First-principles data

Compound	Space group	System	experiment	Functional	Remark	Mean atomic volume [Å^3/atom]
TiZrHf₃N₅	Imm2	-	-	SevenNet-l3i5 (machine-learned potential)	-	11.5
CdI2-type PdTe₂	-	P = 6 GPa	PdTe2 (P-3m1) at ambient pressure: volume = 23.90 Å³/atom (113 K, diffraction)	DFT-PBEsol	-	22.9
WO₃	P-42₁m	-	WO3 (P21/c): volume = 13.22 Å³/atom (diffraction)	SCAN	-	13.9
Pt2Mo-type Ni₂V	Immm	-	volume = 11.57 Å³/atom (diffraction)	DFT-PBEsol	-	11.0
Mo₅W₃N₈	Cm	-	-	PET-OMat-S (machine-learned potential)	-	10.2
ZnSn₂O₃	P4/nmm	P = 0.5 GPa	-	r2SCAN+D3(BJ)	-	16.6
GeSi₄	R3m	biaxially strained by +1.5% in the (0001) plane	-	PET-MAD-S 1.6 (machine-learned potential)	-	21.1
NbOTe	Pmn2₁	-	-	DFT-PBEsol	-	17.6
TlNa₃F₆	Fm-3m	-	-	DFT-r2SCAN	-	15.8
CaGa2	Imma	-	-	WC	-	20.6
ZnCd₃Mg₂Te₆	C222	uniaxial strain ∥ [100]: -0.5%	-	PET-OMAD-S (machine-learned potential)	-	32.8
Hg₃S₂Se	P3m1	-	-	DFT-r2SCAN	-	27.2
SrPt3O6	Cmmm	-	-	vdW-DF	-	13.3
Cd₂SSe	R3m	biaxially strained by +0.5% in the (0001) plane	-	Stillinger-Weber (force field)	-	26.4
AgS	C2/c	biaxially strained by -0.8% in the (001) plane	-	DFT-PBEsol	-	18.9
RuZrBa₂O₆	P4/mmm	-	-	SevenNet-0 (machine-learned potential)	not the ground state	14.5
Ge-II	-	-	Ge (Fd-3m): volume = 22.63 Å³/atom (diffraction)	DFT-r2SCAN	-	18.6
rocksalt KCl	-	P = 8 GPa	KCl (Fm-3m) at ambient pressure: volume = 31.08 Å³/atom (298 K, diffraction)	DFT-r2SCAN	-	24.7
ε-HFeO2	Pmn21	-	volume = 8.19 Å³/atom (diffraction)	SevenNet-0 (machine-learned potential)	-	8.6
PbSn₂P₂	P-4m2	-	-	vdW-DF-cx	-	24.6
AgW₃	R-3m	-	-	DFT-PBEsol	-	15.8
Si₃C₂Ge	P3m1	-	-	DFT-PBE	-	13.2
SnGe4Se5	R3m	-	-	revPBE	-	26.5
Al3GaO6	Cm	+1.5% biaxial strain in the (010) plane	-	DFT-r2SCAN	-	9.9
Hf2Zr2CN3	P-6m2	-	-	PET-OMat-S (machine-learned potential)	-	12.7
Hg₄S₃Te	I-42m	biaxially strained by -1.2% in the (001) plane	-	DFT-PBE	-	29.6
SnSi₃O₈	C2	-	-	SevenNet-0 (machine-learned potential)	-	16.5
GeSc₂Te₄	R-3m	-	-	r2SCAN+rVV10	-	29.1
Ga3PAsSb	P3m1	-	-	PET-OMat-S (machine-learned potential)	-	24.8
InGaNSb	P3m1	+0.5% biaxial strain in the (0001) plane	-	DFT-PBEsol	-	21.6
SnGeSi₁₀	Cm	-	-	PET-OMat-S (machine-learned potential)	-	21.8
AlGaIn₂Sb₄	P-4m2	-	-	MACE-MPA-0 (machine-learned potential)	-	32.8